Calculated properties

* V2OH2F2 (space group C2/c, #15), +3.6% shear strain between [010] and [001]: r²SCAN net magnetic moment μ 0.6 Bohr magnetons per atom
* VTiMoS6 (space group P3m1, #156), on the lattice of WTiMoS6: MS0 net magnetic moment μ 0.1 Bohr magnetons per atom
* uranium arsenide (space group Pm-3m, #221): WC net magnetic moment μ 1.3 Bohr magnetons per atom
* Fe7Au9 (space group I4/mmm, #139), on the lattice of Fe7Pd9: GGA-PBEsol (remark: doubtful) net magnetic moment μ 0.5 Bohr magnetons per atom
* CrGa (space group Fd-3m, #227): r2SCAN+SOC net magnetic moment μ 0.0 Bohr magnetons per atom
* Ru3Co4Sn2 (space group P-3m1, #164): optB86b-vdW (remark: not the ground state) net magnetic moment μ 0.3 Bohr magnetons per atom
* Co2Al3 (space group I4/mmm, #139): revTPSS net magnetic moment μ 0.2 Bohr magnetons per atom
* BeFe2Si (space group P4/mmm, #123): WC net magnetic moment μ 0.3 Bohr magnetons per atom
* Sc4ZrFe5 (space group P4/mmm), at 2 GPa: HSE net magnetic moment μ 0.7 Bohr magnetons per atom
* CrPt5 (space group Pm), +2.4% uniaxial strain along [010], other dimensions held: HSE03 net magnetic moment μ 0.0 Bohr magnetons per atom
* UFeGa (space group P-62m, #189): mBEEF (remark: doubtful) net magnetic moment μ 0.3 Bohr magnetons per atom
* CrAu5As (space group P4/mmm): GGA-PBEsol (remark: not the ground state) net magnetic moment μ 0.6 Bohr magnetons per atom
* MnNi6Al (space group P4/mmm, #123), on the lattice of MnNi6In: r²SCAN net magnetic moment μ 0.8 Bohr magnetons per atom; vs experiment: unstrained MnNi6Al (alloy, Pm-3m): saturation moment per atom 0.4662 μB (vibrating sample magnetometer down to 4.2 K)
* CrAu6In (space group P4/mmm, #123), spins ferromagnetic: WC net magnetic moment μ 0.5 Bohr magnetons per atom
* cobalt (space group Im-3m, #229): r2SCAN-L net magnetic moment μ 1.8 Bohr magnetons per atom; vs experiment: saturation moment per atom 1.41 μB (bcc)
* plutonium dioxide (space group I41/amd, #141): PBEsol+SOC net magnetic moment μ 1.2 Bohr magnetons per atom